Simulation summary

We ran vdW-DF on stannite Ag₂CoSnS₄ (-0.8% biaxial strain in the (100) plane) and found that its total magnetic moment per atom is 0.0 μ_B/atom. When EuCa₃Zn₂ (P4mm) is calculated with PBEsol+U, the total magnetic moment per atom is 1.2 μ_B/atom. We ran PBEsol+SOC on Mg3Ru2Ag (P4/mmm) and found that its total magnetic moment per atom is 0.2 μ_B/atom. When ZnCoP2O7 (P1) is calculated with PBEsol, the total magnetic moment per atom is 0.3 μ_B/atom. We ran revTPSS on L21 MnCo₂Sb and found that its total magnetic moment per atom is 1.5 μ_B/atom. As measured, unstrained Mn2FeGa (tetragonal Heusler (D0_22-type), I4/mmm) has a saturation moment per atom of 0.1775 μB (5 K, magnetometry). We ran HSE06 on Mn2FeGa (F-43m) (-3% biaxial strain in the (001) plane) and found that its total magnetic moment per atom is 2.7 μ_B/atom. We ran HSE06 on VO3 (R-3m) and found that its total magnetic moment per atom is 0.2 μ_B/atom. When Ni4N (Pm-3m) is calculated with optB88-vdW+SOC, the total magnetic moment per atom is 0.2 μ_B/atom.